Simulation summary

In experiments on HgPt (P4/mmm), a = 2.971, c = 3.825 Å (diffraction). With revPBE+D3, we obtain for L10 HgPt a cell length a of 2.970 Å and a c-axis lattice parameter of 3.878 Å.
With r2SCAN+rVV10, we obtain for C15 Co2Nb [#227] a crystal cohesive energy of 5.66 eV per atom.
With B3LYP, we obtain for full-Heusler GeMnRh2 a V/N of 14.4 Å^3/atom.
With rev-vdW-DF2, we obtain for Cs2PdSe8 [#142] a ΔEf of -0.49 eV per atom.
Calculations on Ba4Ru3O10 [Cmce] with HSE06+D3 yield a V/N of 14.2 Å^3/atom.
With evGW0, we obtain for Bi12GeO20 [I23] (on the r2SCAN structure) a theoretical minimum direct energy gap of 4.28 eV.
With HSEsol, we obtain for 2D layered perovskite Cs3I9Sb2 a theoretical minimum direct energy gap of 1.84 eV.
When MnS (Fm-3m) is measured, the volume is 17.82 Å³/atom (diffraction). Calculations on alabandite (MnS) with PBE0 yield a V/N of 17.6 Å^3/atom.
In the lab, CaCl2 (Pnnm) shows a band gap of 10.5 eV (single crystal, XPS and quantum yield). Calculations on hydrophilite (CaCl2) with r2SCANh yield a theoretical minimum direct energy gap of 6.87 eV.
In the lab, CoLiO2 (R-3m) shows a formation enthalpy of -678.1 kJ/mol, or -1.757 eV/atom (powder, 298 K, high-temperature oxide melt drop solution calorimetry). With revPBE+D3, we obtain for layered CoLiO2 a ΔEf of -1.50 eV per atom.
In experiments on CsHgSe3Y (Cmcm), a = 4.223, b = 15.839, c = 10.997 Å (153 K, diffraction, on the paper's own axes). With PBE, we obtain for CsHgSe3Y [#63] a cell length a of 4.302 Å, a cell length b of 16.385 Å and a c-axis lattice parameter of 11.161 Å.
Experiment gives CdP2Sn (I-42d) an electronic permittivity of 10 (chalcopyrite, 300 K, unpolarized, infrared). Calculations on chalcopyrite CdP2Sn [#122] (structure relaxed with r2SCAN+D4) with r2SCAN yield an electronic contribution to the dielectric constant of 10.6.
Calculations on InKSe2 [#15] with PBEsol yield a cell length a of 11.431 Å, a cell length b of 11.443 Å, a c-axis lattice parameter of 15.645 Å and a β of 100.49 degrees.
With r2SCAN+D3, we obtain for CsSbSe2 [#14] a ΔEf of -0.84 eV per atom.
Measurements on KNO3 (Pnma) find a = 6.431, b = 5.414, c = 9.166 Å (298 K, diffraction, on the paper's own axes). Calculations on α-KNO3 [Pnma] with PBE+D3 yield a cell length a of 6.399 Å, a cell length b of 5.448 Å and a c-axis lattice parameter of 9.183 Å.
Calculations on Pd2Al [Pnma] with BEEF-vdW yield a V/N of 15.0 Å^3/atom.